Computed values

Crystal & Space group & Theory & Remark & Result & experimental value \\
\hline
orthorhombic Ir-Rh-Al compound IrRhAl & #47 & DFT-PBEsol & - & crystal density 10.86 g/cm3; avg. NN distance r$_{NN}$ 2.504 Å; lattice constant a 2.703 Å; cell parameter along the b axis 4.100 Å; cell parameter along the c axis 4.445 Å; mean Ir-site bond distance (CN = 10) 2.790 Å & - \\
orthorhombic SiC & #38 & DFT-PBE & - & crystal density 3.007 g/cm3; avg. NN distance r$_{NN}$ 1.863 Å; lattice constant a 2.960 Å; cell parameter along the b axis 6.515 Å; cell parameter along the c axis 9.185 Å; mean C-site bond distance (CN = 4) 1.856 Å & SiC (6H, P63mc): density = 3.211 g/cm³ (293 K) \\
rhombohedral yttrium gallium aluminum nitride YGa$_2$AlN$_4$ & #160 & DFT-r2SCAN & - & crystal density 6.222 g/cm3; avg. NN distance r$_{NN}$ 2.149 Å; lattice constant a 3.096 Å; cell parameter along the c axis 30.03 Å; mean Ga-site bond distance (CN = 6) 2.154 Å & - \\
cubic molybdenum chloride MoCl$_6$ & #229 & r2SCAN+rVV10 & - & crystal density 2.161 g/cm3; avg. NN distance r$_{NN}$ 2.291 Å; lattice constant a 7.799 Å; average distance from the Cl site to the atoms in its nearest-neighbour shell 2.291 Å & - \\
cubic Ni-Ag-Sn compound Ni$_2$AgSn & #216 & DFT-PBE & - & crystal density 9.438 g/cm3; avg. NN distance r$_{NN}$ 2.699 Å; lattice constant a 6.232 Å; mean Ag-site bond distance (CN = 8) 2.699 Å & - \\
cubic Laves phase LuAl$_2$ & - & DFT-PBE & - & crystal density 6.512 g/cm3; avg. NN distance r$_{NN}$ 2.901 Å; lattice constant a 7.759 Å; mean Lu-site bond distance (CN = 16) 3.252 Å & density = 6.552 g/cm³ (X-ray density), a = 7.742 Å (powder XRD) \\
Ba3LaSi8 & Cmmm & DFT-PBEsol & - & crystal density 4.558 g/cm3; avg. NN distance r$_{NN}$ 2.690 Å; lattice constant a 8.305 Å; cell parameter along the b axis 9.621 Å; cell parameter along the c axis 7.073 Å; mean La-site bond distance (CN = 12) 3.354 Å & - \\
AlV & P4/mmm & DFT-PBE & - & crystal density 4.526 g/cm3; avg. NN distance r$_{NN}$ 2.667 Å; lattice constant a 2.667 Å; cell parameter along the c axis 4.019 Å; mean V-site bond distance (CN = 12) 2.726 Å & - \\
tetragonal ordered Ta$_{0.5}$Nb$_{0.5}$S$_4$ & #89 & DFT-PBE & - & crystal density 4.631 g/cm3; avg. NN distance r$_{NN}$ 2.266 Å; lattice constant a 5.545 Å; cell parameter along the c axis 6.185 Å; mean S-site bond distance (CN = 5) 2.626 Å & - \\
cubic strontium niobium indium oxide Sr$_2$NbInO$_6$ & #225 & DFT-PBE & - & crystal density 5.666 g/cm3; avg. NN distance r$_{NN}$ 2.186 Å; lattice constant a 8.250 Å; mean In-site bond distance (CN = 6) 2.142 Å & - \\
cubic lithium gallium indium iodide Li$_2$GaInI$_6$ & #225 & DFT-PBE & - & crystal density 3.777 g/cm3; avg. NN distance r$_{NN}$ 3.221 Å; lattice constant a 11.91 Å; mean Ga-site bond distance (CN = 6) 2.981 Å & - \\
tetragonal Fe$_2$PCl & #99 & rev-vdW-DF2 & doubtful & crystal density 4.587 g/cm3; avg. NN distance r$_{NN}$ 2.186 Å; lattice constant a 3.610 Å; cell parameter along the c axis 4.948 Å; mean Fe-site bond distance (CN = 4) 2.187 Å & - \\
cubic ordered Si$_{0.5}$Sn$_{0.5}$ & #216 & DFT-PBEsol & - & crystal density 4.520 g/cm3; avg. NN distance r$_{NN}$ 2.597 Å; lattice constant a 5.997 Å; mean Sn-site bond distance (CN = 4) 2.597 Å & - \\
Nb3Sb & Pm-3n & DFT-PBE & - & crystal density 8.948 g/cm3; avg. NN distance r$_{NN}$ 2.727 Å; lattice constant a 5.297 Å; mean Nb-site bond distance (CN = 14) 3.078 Å & density = 9.126 g/cm³ (β-W), a = 5.262 Å (A15) \\
rhombohedral Ag-Co compound Ag$_2$Co$_3$ & #166 & DFT-PBEsol & - & crystal density 10.01 g/cm3; avg. NN distance r$_{NN}$ 2.504 Å; lattice constant a 2.646 Å; cell parameter along the c axis 32.22 Å; mean Co-site bond distance (CN = 12) 2.581 Å & - \\
hexagonal Au-Ag-In compound Au$_3$Ag$_3$In$_2$ & #187 & DFT-PBEsol & - & crystal density 13.30 g/cm3; avg. NN distance r$_{NN}$ 2.913 Å; lattice constant a 5.904 Å; cell parameter along the c axis 4.733 Å; mean In-site bond distance (CN = 12) 2.937 Å & - \\